Computed values

Compound & Symmetry & System & measured & Functional & Remark & Result \\
\hline
orthorhombic MgH2 & Imma & initial symmetry C2/m & - & GW (G₀W₀@LDA) & - & calculated minimum direct band gap 5.191 eV \\
tetragonal GaBP2 & P-4m2 & at 5 GPa & - & PBEsol+D3(BJ) & - & atomic volume 14.8 A^3/atom \\
BaZnOSe & Pm & - & - & PBE & - & smallest first-neighbour distance of zinc 1.887 Å; maximum first-shell Zn–neighbour separation r_max 2.038 Å \\
tetragonal TiCo2Al & P4/mmm & - & - & MACE-MPA-0 (machine-learned potential) & - & elastic stiffness constant C44 101.9 GPa; Poisson's ratio (Hill) 0.306; longitudinal acoustic velocity (polycrystalline average) 6.638 km s⁻¹; speed of sound (shear waves, polycrystal) 3.509 km s⁻¹; elastic Debye temperature θ_D 505.7 K \\
CaMgSi & Pnma & - & - & PET-OMat-S+D3(BJ) (machine-learned potential) & - & min. optical phonon freq. at Γ (imag. as negative) 125.7 cm-1 \\
orthorhombic ZrTiSiGe & Pmmm & - & - & r2SCAN & - & ΔH_f -0.52 eV per atom \\
hexagonal La2Mn2N3Cl3 & P-6m2 & - & - & HSE06 & - & maximum local spin moment 4.237 μB \\
γ-CuI & - & - & highest zone-centre phonon 133.3 cm⁻¹ (zinc blende (gamma), single crystal, 10 K, first-order Raman scattering) & PBE & without LO-TO splitting & ω_max(Γ) 121 cm-1 \\